SbGaAs2 (R3m) was studied in LDA, where its volume equals 27.1 Å³ per atom.

Within PBEsol, Ti$_4$CN$_3$ (R-3m, no. 166) is found to have a density of states within about 0.2 eV of the Fermi energy of 0.353 states/eV per atom.

SnWO$_5$ (tin tungsten oxide) (I4mm, no. 107) (5 GPa) was studied in HSE06@PBE, where its calculated electronic band gap equals 4.04 eV.

Within LDA, a sheet of C (-3% biaxial strain in its plane) is found to have an energy difference ΔE with respect to the unstrained lattice of 68.10 meV per atom and a mean in-plane stress (σ$_{xx}$ + σ$_{yy}$)/2 (negative in compression) of -15.00 N/m.

Y$_2$InGaO$_6$ (yttrium indium gallium oxide) (R3, no. 146) (16 GPa) was studied in r2SCAN (remark: doubtful), where its direction-averaged hole mass m$_h$ (harmonic mean) equals 2.335 m_0.

Sr$_2$AlTaS$_6$ (strontium aluminum tantalum sulfide) (C2/m, no. 12) was studied in PBEsol, where its E$_{form}$ equals -1.42 eV per atom.

Within HSE06, Pb$_2$HfTiO$_6$ (lead hafnium titanium oxide) (I4mm, no. 107) is found to have a calculated smallest direct gap of 3.799 eV.

Cu6STe5 (Pmm2) (+1.5% biaxial strain in the (001) plane) was studied in r2SCAN, where its density of states within about 0.4 eV of the Fermi energy equals 0.495 states/eV per atom.

Within rVV10, InGa$_3$Te$_4$ (indium gallium telluride) (P3m1, no. 156) (-0.75% uniaxial deformation along [1-100]) is found to have a mean lateral strain ε$_{lat}$ of 0.148 %.

When unstrained BaPd2As2 (I4/mmm) is measured, the band gap is 0 eV (a metal, no gap). ThCr2Si2-type BaPd$_2$As$_2$ (I4/mmm, no. 139) (in the CaPd$_2$As$_2$ lattice) was studied in PBE, where its calculated electronic band gap equals 0.00 eV.

Within LAK, TiZn2 (P63/mmc) is found to have a net magnetic moment μ of 0.45 Bohr magnetons per atom.

When GaSe (P63/mmc) is measured, a = 3.749, c = 15.907 Å and the density is 5.03 g/cm³ (hexagonal). Within PBE+D3(BJ), beta-gallium selenide (P6$_3$/mmc, no. 194) is found to have an a of 3.770 angstrom, a unit-cell edge length c of 15.94 angstrom, a density of 5.033 g/cm³, a mean nearest-neighbour distance of 2.460 angstrom, a shortest Se–X distance (X in the first shell) of 2.476 angstrom and a distance from selenium to the furthest atom in its first coordination sphere of 2.476 angstrom.

BaCaHg$_2$O$_4$ (barium calcium mercury oxide) (P4/mmm, no. 123) was studied in PBEsol, where its calculated electronic band gap equals 0.00 eV.

Ti$_2$Pt$_2$GeSi (R3m, no. 160) was studied in PBE, where its a equals 4.202 angstrom, its unit-cell edge length c equals 20.61 angstrom, its density equals 9.276 g/cm³, its mean nearest-neighbour distance equals 2.552 angstrom, its shortest Si–X distance (X in the first shell) equals 2.537 angstrom and its distance from silicon to the furthest atom in its first coordination sphere equals 2.560 angstrom.

Within PBE, IrPd$_2$Ni$_5$Si$_8$ (iridium palladium nickel silicide) (Pm, no. 6) (+1.5% uniaxial deformation along [100]) is found to have a distance from iridium to the furthest atom in its first coordination sphere of 2.900 angstrom and a mean lateral strain ε$_{lat}$ of -0.576 %.

PtCo$_3$Si$_4$ (platinum cobalt silicide) (R3, no. 146) was studied in MACE-MPA-0 (machine-learned potential), where its elastic stiffness constant C$_{44}$ equals 74.37 GPa, its Poisson's ratio (Voigt–Reuss–Hill average) equals 0.345, its polycrystalline longitudinal elastic wave velocity v$_l$ equals 6.237 km/s, its v$_t$ (polycrystal) equals 3.031 km/s and its Debye temperature from elastic constants equals 446.6 K.

Within PBEsol, LiNbO3-type magnesium metastannate (-2% uniaxial deformation along [0001]) is found to have a lowest zone-center optical phonon frequency (negative if imaginary) of 190.6 cm⁻¹.

Within PBEsol, Ta$_3$Mo$_2$CrN$_6$ (tantalum molybdenum chromium nitride) (P3m1, no. 156) is found to have a volume of 9.9 Å³ per atom.

Within PBEsol, In$_5$NP$_3$As (Cc, no. 9) (ordering with Cc symmetry, 42% of pairs unlike) is found to have a calculated electronic band gap of 0.00 eV.

the Cu-In compound CuIn (R-3m, no. 166) (5 GPa) was studied in LDA, where its calculated electronic band gap equals 0.00 eV.

Within r2SCAN, TiMoCN (P3m1, no. 156) (in the ZrMoCN lattice) is found to have a density of states within about 0.2 eV of the Fermi energy of 0.852 states/eV per atom and a mean carrier speed at the Fermi energy of 2.606 10⁵ m/s.

the Ru-Ni compound RuNi (P3m1, no. 156) was studied in LDA, where its density of states within about 0.2 eV of the Fermi energy equals 1.349 states/eV per atom.

Cd$_4$Hg$_2$STe$_5$ (P3m1, no. 156) (+2% uniaxial deformation along [0001], cell otherwise fixed) was studied in LDA, where its energy difference ΔE with respect to the unstrained lattice equals 3.062 meV per atom and its uniaxial stress σ (positive in tension) equals 1.512 GPa.

Ba$_2$SrTi$_3$O$_9$ (barium strontium titanium oxide) (Cmm2, no. 35) (ε$_{biax}$ = -2.4% in the (010) plane) was studied in PET-OMat-S (machine-learned potential), where its volume equals 12.7 Å³ per atom.

Within PBEsol, Ga$_2$PAs (P2$_1$3, no. 198) (remark: doubtful: it includes the strain energy of another functional's geometry) is found to have an E$_{form}$ of -0.21 eV per atom.

LiBiO2 (R-3m) was studied in SevenNet-l3i5+D3(BJ) (machine-learned potential) (remark: doubtful: the cell is unstable against strain in DFT), where its G$_{VRH}$ equals 21.79 GPa, its VRH Young's modulus equals 60.06 GPa, its elastic stiffness constant C$_{11}$ equals 154.1 GPa, its elastic stiffness constant C$_{12}$ equals 85.48 GPa, its elastic stiffness constant C$_{13}$ equals 46.90 GPa and its elastic stiffness constant C$_{33}$ equals 102.8 GPa.

Within PBE+D3(BJ), PbZnO$_2$ (lead zinc oxide) (P4/nmm, no. 129) (ε$_{biax}$ = +3% in the (001) plane) is found to have a lowest zone-center optical phonon frequency (negative if imaginary) of 27.83 cm⁻¹.

the Mn-Hg-Ga compound MnHg$_2$Ga$_2$ (Fmmm, no. 69) (ε$_{biax}$ = -1.2% in the (001) plane) was studied in MACE-MPA-0 (machine-learned potential) (remark: not the ground state), where its volume equals 21.3 Å³ per atom.

Within PBEsol, MgZnS$_2$ (magnesium zinc sulfide) (Cm, no. 8) is found to have a direction-averaged hole mass m$_h$ (harmonic mean) of 0.554 m_0.

Within GFN1-xTB (tight binding), Ga$_4$PAs$_3$ (P-43m, no. 215) (remark: without LO-TO splitting) is found to have a highest Γ-point phonon frequency of 289 cm⁻¹.

Within PBE+U, Mn$_3$Al$_2$O$_6$ (manganese aluminum oxide) (Cm, no. 8) is found to have an E$_{form}$ of -2.52 eV per atom.

In experiments on TiSi2 (Cmcm), the density is 3.9 g/cm³ (C49). In experiments on TiSi2 (Cmcm), a = 3.55, b = 13.49, c = 3.55 Å (film, X-ray diffraction, on the paper's own axes). C49-titanium disilicide was studied in PBE, where its a equals 3.551 angstrom, its lattice constant b equals 13.58 angstrom, its unit-cell edge length c equals 3.582 angstrom, its density equals 4.001 g/cm³, its mean nearest-neighbour distance equals 2.507 angstrom and its shortest Ti–X distance (X in the first shell) equals 2.591 angstrom.